formula, space group, system, theory, remark, result, observed
Mo5RhAl2, #115, -, hybrid DFT (HSE06), doubtful: it includes the strain energy of another functional's geometry, formation energy -0.22 eV per atom, -
RbPbIrH6, #156, -, PET-OMAD-S (machine-learned potential), -, bulk modulus 25 GPa, -
cubic magnesium germanide, -, -, DFT (PBEsol), -, shear modulus (Hill average) 43.17 GPa; Young's modulus (Hill average) 102.0 GPa; elastic constant C11 112.7 GPa; elastic constant C12 23.56 GPa; elastic constant C44 42.26 GPa; Poisson's ratio (Hill average) 0.181, "shear modulus = 46.9 GPa (single crystal, isotropic average of measured single-crystal elastic constants), C11 = 118 GPa (single crystal, 298 K, adiabatic), C12 = 23 GPa (single crystal, 298 K, adiabatic), C44 = 47 GPa (single crystal, 298 K, adiabatic)"
Al3PAs2, #156, -, DFT (PBEsol), -, mean electron effective mass 0.31 electron masses, -
Cu3AsTe2Se2, #5, -, SevenNet-l3i5 (machine-learned potential), -, lowest optical phonon at the zone centre (negative if imaginary) 44.88 cm⁻¹, -
Cd3ZnS4, #215, -, hybrid DFT (HSE06), -, theoretical smallest direct gap 2.355 eV, -
2H-TaS2, P63/mmc, -1.5% biaxial strain in the (0001) plane, r²SCAN+D3(BJ), without LO-TO splitting, highest zone-center phonon frequency 411 cm⁻¹, "unstrained TaS2 (2H, P63/mmc): highest zone-centre phonon = 400 cm⁻¹ (Raman spectroscopy)"
Cs2ThSnS4, #10, -, PET-MAD-S 1.6 (machine-learned potential), without LO-TO splitting, highest zone-center phonon frequency 295 cm⁻¹, -